| compound | space group | method | volume [Å³/atom] | experiment |
|---|---|---|---|---|
| KAgZn<sub>3</sub>O<sub>4</sub> | Cm, #8 | DFT (PBEsol) | 13.3 | - |
| FeB-type hafnium monosilicide | Pnma, #62 | r2SCAN meta-GGA | 16.9 | volume 16.97 Å³/atom (diffraction) |